KZrO3 (No. 12)
functional: GGA-PBEsol
one-third of the trace of the high-frequency dielectric tensor: 3.961
direction-averaged n(0): 1.990

Ir, under biaxial strain of +1.6% in the (111) plane
functional: MEAM (force field)
average volume per atom: 14.5 Å³ per atom
expt.: unstrained Ir (Fm-3m): volume = 14.15 Å³/atom (diffraction)

thortveitite-type Sc2Ge2O7 (C2/m), -0.75% biaxial strain in the (100) plane
functional: MACE-MPA-0+D3(BJ) (machine-learned potential)
minimum optical phonon frequency ω_min at the Γ point (imaginary modes negative): -48.81 1/cm

TaMoPtNi (No. 47)
functional: r²SCAN
resistivity ρ at 300 K: 15.1 μΩ·cm

K3Sc3TeSe5 (No. 8)
functional: r²SCAN
crystal density: 3.943 g/cm3
mean NN distance: 2.856 Å
lattice parameter a: 7.012 Å
b-axis length: 12.14 Å
cell length c: 8.012 Å
conventional unit cell angle β: 107.0 deg

Cd3Zn2S4Te (No. 160)
functional: TM
remark: doubtful: it includes the strain energy of another functional's geometry
ΔE_f: -0.56 eV/atom

delafossite CuGaO2 (No. 166), under biaxial strain of +0.5% in the (10-10) plane
functional: HSE
minimum optical phonon frequency ω_min at the Γ point (imaginary modes negative): 129.4 1/cm

SrCaAsBr (No. 160)
functional: GGA-PBEsol
electron band mass: 0.42 m_e

Bi2S2Te (No. 139)
functional: HSE
ΔE_f: -0.11 eV/atom

Cd5HgS4Se2 (No. 156)
functional: GGA-PBEsol
average volume per atom: 25.9 Å³ per atom

V2FeW (No. 123)
functional: WC
average DOS within approximately ±0.4 eV of the Fermi level: 0.907 states/eV per atom
largest normal-mode wavenumber at the simulation cell's Brillouin-zone center: 336.7 1/cm

ordered HfGa0.5Al1.5 (No. 166)
functional: HSE
remark: without LO-TO splitting
highest phonon wavenumber at q = 0 (without LO–TO splitting): 476 1/cm